Simulation summary

1. Bi6Cu3S10I (Pnma, No. 62), using the r²SCAN-relaxed structure: HSE06 hybrid DFT computed electronic band gap 1.37 eV
2. Ba3Zr2S7 (P42/mnm, No. 136): r2SCAN+D4 lattice constant a 7.105 angstrom, lattice parameter c 25.396 angstrom; vs observed: a = 7.056, c = 25.371 Å (153 K, diffraction)
3. rock-salt NaBr (Fm-3m, No. 225): r2SCAN0 computed electronic band gap 6.57 eV; vs observed: band gap 7.5 eV (rock-salt, approximate)
4. pyrite FeS2 (Pa-3, No. 205): PBEsol, Reuss's bound at 300 K, on the crystal relaxed again in that compression modulus 176 GPa; vs observed: bulk modulus 147.4 GPa (pyrite, isotropic polycrystalline average)
5. BaAl4Se7 (Pc, No. 7), r2SCAN+rVV10 optimized structure: mBJ computed electronic band gap 3.21 eV
6. chalcopyrite AgGaSe2 (I-42d): optB88-vdW formation energy per atom -0.42 eV atom⁻¹; vs observed: formation enthalpy -239.4 kJ/mol (298 K, EMF)
7. skutterudite RhSb3: r2SCAN+rVV10 formation energy per atom -0.44 eV atom⁻¹; vs observed: formation enthalpy -140 kJ/mol, or -0.35 eV per atom (give or take 0.022, by direct synthesis calorimetry)
8. KCu3S2 (C2/m): DFT (PBE) lattice constant a 14.644 angstrom, b lattice parameter 3.915 angstrom, lattice parameter c 8.370 angstrom, β 113.42 degrees; vs observed: a = 14.773, b = 3.946, c = 8.182 Å (single crystal, X-ray diffraction, on the paper's own axes)